DFT results

According to HSE06, CsMgTiF6 (Imma) has a largest sphere-integrated Ti moment magnitude of 0.72 μB.
According to HSE06, Ni2ZrTe3 (P21/m) has a largest sphere-integrated Ni moment magnitude of 0.94 μB.
According to HSE06, YMnGaO5 (Pbam) has a largest sphere-integrated Mn moment magnitude of 2.62 μB.
At the HSE06 level, BiFeO3 (R-3c) shows a largest sphere-integrated Fe moment magnitude of 3.99 μB. As measured, BiFeO3 (R3c) has an ordered moment of 3.75 μB (for Fe).
According to HSE06, KLi2PbF8 (P-1) has a largest sphere-integrated F moment magnitude of 0.48 μB.
At the HSE06 level, NaTl2MnBr6 (P-1) shows a largest sphere-integrated Mn moment magnitude of 3.95 μB.
According to HSE06, Ca6MnO8 (Fm-3m) has a largest sphere-integrated Mn moment magnitude of 2.79 μB.
At the HSE06 level, Rb3AgMn2Br9 (P-3m1) shows a largest sphere-integrated Mn moment magnitude of 4.39 μB and a largest sphere-integrated Ag moment magnitude of 0.13 μB.
At the HSE06 level, K2HgF6 (P-3m1) shows a largest sphere-integrated Hg moment magnitude of 0.59 μB and a largest sphere-integrated F moment magnitude of 0.24 μB.
At the HSE06 level, Sr2CrPuO6 (P-1) shows a largest sphere-integrated Pu moment magnitude of 2.85 μB and a largest sphere-integrated Cr moment magnitude of 2.43 μB.
According to HSE06, Fe2Ti3Nb(PO4)6 (P1) has a largest sphere-integrated Fe moment magnitude of 3.52 μB, a largest sphere-integrated Ti moment magnitude of 0.69 μB and a largest sphere-integrated Nb moment magnitude of 0.41 μB.
According to HSE06, Mn6O11F (C2) has a largest sphere-integrated Mn moment magnitude of 2.81 μB.
At the HSE06 level, V3Si2O8 (Pc) shows a largest sphere-integrated V moment magnitude of 1.97 μB.
At the HSE06 level, YAg7F12 (P-1) shows a largest sphere-integrated Ag moment magnitude of 0.58 μB and a largest sphere-integrated F moment magnitude of 0.12 μB.
According to HSE06, CeDy2TmN4 (P2/m) (remark: 4f moments left out) has a largest sphere-integrated Ce moment magnitude of 0.73 μB.
According to HSE06, BaMo(PO4)2 (P-3) has a largest sphere-integrated Mo moment magnitude of 1.15 μB. Experiment gives BaMo(PO4)2 (monoclinic yavapaiite-type, C2/m) an ordered moment of 1.42 μB (for Mo, 1.5 K, neutron powder diffraction).